{"formula": "zinc-blende CuCl", "sg": "F-43m", "case": "-0.75% biaxial strain in the (110) plane", "xc": "PBE+D3(BJ)", "remark": "without LO-TO splitting", "maximum zone-center phonon frequency (no LO-TO splitting) [cm⁻¹]": 175, "observed": "unstrained CuCl (F-43m): highest zone-centre phonon 173 cm⁻¹ (single crystal, 80 K, Raman)"}
{"formula": "Hf1 S4 Sn1", "sg": "P-4m2", "xc": "DFT-PBEsol", "formation energy [eV atom⁻¹]": -0.81}
{"formula": "B1 P1", "case": "isolated sheet", "xc": "DFT-PBEsol", "computed E_gap [eV]": 0.87}
{"formula": "ordered Cd0.75Zn0.25Te", "sg": "P3m1", "xc": "PW91", "volume [Å3/atom]": 34.1}
{"formula": "h-BN", "sg": "P63/mmc", "case": "under biaxial strain of +1.5% in the (0001) plane", "xc": "r2SCAN+rVV10", "lattice strain perpendicular to the (0001) planes [%]": 0.362}
{"formula": "ordered Hf0.5Zr0.5O2", "sg": "R-3m", "xc": "revTPSS", "remark": "doubtful: it includes the strain energy of another functional's geometry", "formation energy [eV atom⁻¹]": -3.46}
{"formula": "Al3 B3 P1 Sb5", "sg": "P3m1", "xc": "DFT (LDA)", "volume [Å3/atom]": 21.5}
{"formula": "Ag1 H2 Li1 O2", "sg": "Pm", "case": "under 16 GPa pressure", "xc": "DFT-PBEsol", "unit-cell parameter a [angstrom]": 3.223, "b lattice parameter [angstrom]": 3.207, "c-axis length [angstrom]": 4.814, "density [g/cc]": 5.214, "average distance from each atom to its closest neighbor [angstrom]": 1.341, "shortest Li–neighbor distance in the first coordination shell [angstrom]": 1.874}
{"formula": "C2 Si1 W1", "sg": "P-4m2", "xc": "LAK", "remark": "doubtful: it includes the strain energy of another functional's geometry", "formation energy [eV atom⁻¹]": 0.50}
{"formula": "Ta2VC3", "sg": "P-6", "xc": "vdW-DF-cx", "elastic modulus C33 [GPa]": 591.4, "elastic modulus C44 [GPa]": 130.4}
{"formula": "ordered SnS0.5Se0.5", "sg": "P4/mmm", "xc": "PET-OMat-S (machine-learned potential)", "minimum optical phonon frequency ω_min at the Γ point (imaginary modes negative) [cm⁻¹]": -87.16}
{"formula": "Li2SnTeO6", "sg": "R3", "xc": "DFT (LDA)", "remark": "doubtful: it includes the strain energy of another functional's geometry", "formation energy [eV atom⁻¹]": -1.92}
{"formula": "Lu1 O8 Ta2 Y1", "sg": "P2", "xc": "mBJ", "average electron effective mass [m₀]": 2.35}
{"formula": "ordered W0.75Mo0.25O3", "sg": "P4", "case": "uniaxial strain ε = -1% along [001]", "xc": "SevenNet-l3i5 (machine-learned potential)", "volume [Å3/atom]": 14.3}
{"formula": "orthorhombic BaTiO3", "case": "under biaxial strain of +1% in the (010) plane", "xc": "DFT-PBEsol", "remark": "without LO-TO splitting", "maximum zone-center phonon frequency (no LO-TO splitting) [cm⁻¹]": 529, "observed": "unstrained BaTiO3 (Amm2): highest zone-centre phonon 532 cm⁻¹ (Raman scattering)"}
{"formula": "Cd3 S1 Se2", "sg": "R3", "case": "under biaxial strain of +3% in the (0001) plane", "xc": "DFT-PBEsol", "harmonic average of the effective mass of holes over crystal directions [m₀]": 0.186, "E(ε) − E(0) [meV atom⁻¹]": 11.87, "mean in-plane stress σ_∥ (positive = tensile) [GPa]": 2.436}
{"formula": "N5 Nb3 Ti2", "sg": "R-3m", "case": "under biaxial strain of -0.5% in the (11-20) plane", "xc": "DFT-PBE", "volume [Å3/atom]": 10.3}
{"formula": "CdO", "case": "sheet", "xc": "DFT-PBEsol", "average distance from each atom to its closest neighbor [angstrom]": 2.255, "z_max − z_min of the atomic positions [angstrom]": 2.436, "unit-cell parameter a [angstrom]": 3.189, "average nearest-neighbor distance at the 3-coordinate Cd site [angstrom]": 2.255}
{"formula": "Ge2 Hf1 O8 Zr1", "sg": "I-4", "case": "under biaxial strain of -1% in the (100) plane", "xc": "DFT-PBE", "c-axis length [angstrom]": 10.54, "density [g/cc]": 7.106, "average distance from each atom to its closest neighbor [angstrom]": 1.858, "shortest Ge–neighbor distance in the first coordination shell [angstrom]": 1.799, "longest Ge bond length in the first coordination shell [angstrom]": 1.804, "lattice strain perpendicular to the (100) planes [%]": 0.751}
{"formula": "Ge9SnSi2", "sg": "Cm", "case": "+4.5% uniaxial strain along [010]", "xc": "optB88-vdW", "E(ε) − E(0) [meV atom⁻¹]": 15.50, "σ (uniaxial, tension positive) [GPa]": 4.298}
{"formula": "ordered GeS0.75Se1.25", "sg": "C2", "case": "under biaxial strain of -2% in the (001) plane", "xc": "DFT-PBE", "remark": "doubtful", "average electron effective mass [m₀]": 1.03}
{"formula": "C1 Ge2 Sn3", "sg": "I-4m2", "case": "under biaxial strain of +1.5% in the (001) plane", "xc": "DFT-PBE", "lattice strain perpendicular to the (001) planes [%]": -1.394}
{"formula": "Cs2 I6 Pd1", "sg": "Fm-3m", "case": "uniaxial strain ε = +2% along [110]", "xc": "DFT-PBE", "volume [Å3/atom]": 45.8}
{"formula": "Ge1 Nb1 Si3 W1", "sg": "Amm2", "xc": "DFT-PBEsol", "density [g/cc]": 8.404, "average distance from each atom to its closest neighbor [angstrom]": 2.650, "unit-cell parameter a [angstrom]": 4.609, "b lattice parameter [angstrom]": 4.604, "c-axis length [angstrom]": 8.074, "average nearest-neighbor distance at the 10-coordinate Nb site [angstrom]": 2.668}
{"formula": "Ga2Al2SbAs3", "sg": "Amm2", "xc": "DFT-PBEsol", "unit-cell parameter a [angstrom]": 4.091, "b lattice parameter [angstrom]": 8.191, "c-axis length [angstrom]": 11.57, "density [g/cc]": 4.625, "average distance from each atom to its closest neighbor [angstrom]": 2.479, "shortest Sb–neighbor distance in the first coordination shell [angstrom]": 2.585}
{"formula": "Ge1 Hf1 N4 Pb2", "sg": "Cm", "case": "uniaxial strain ε = +3% along [100]", "xc": "WC", "harmonic average of the effective mass of holes over crystal directions [m₀]": 0.853}
{"formula": "Au4 Ba1 Bi2", "sg": "R-3m", "case": "under biaxial strain of -2% in the (0001) plane", "xc": "DFT-PBE", "electronic DOS in a window of about ±0.2 eV centered on the Fermi energy [states/eV per atom]": 0.365, "E(ε) − E(0) [meV atom⁻¹]": 5.203, "mean in-plane stress σ_∥ (positive = tensile) [GPa]": -1.328}
{"formula": "Co5 Fe2 Mn1 Pd4", "sg": "Pmm2", "xc": "SevenNet-l3i5 (machine-learned potential)", "remark": "without LO-TO splitting", "maximum zone-center phonon frequency (no LO-TO splitting) [cm⁻¹]": 310}
{"formula": "Ca1 O8 Pb1 Pt6", "sg": "Pm-3", "xc": "DFT-r2SCAN", "electronic DOS in a window of about ±0.4 eV centered on the Fermi energy [states/eV per atom]": 0.208}
{"formula": "Ga1 S1", "sg": "R-3m", "case": "under biaxial strain of +1.2% in the (0001) plane", "xc": "DFT-PBE", "computed minimum direct band gap [eV]": 1.128, "observed": "Ga1 S1 (3-layer polytype, R-3m): band gap 2.55 eV (film, room-temperature photoluminescence)"}
{"formula": "Mg1 O1", "case": "isolated sheet", "xc": "DFT-HSE06", "electron affinity χ [eV]": 1.71}
{"formula": "C1 Ge1 Ta2", "sg": "Immm", "xc": "PET-OMAD-S (machine-learned potential)", "minimum optical phonon frequency ω_min at the Γ point (imaginary modes negative) [cm⁻¹]": 125.5}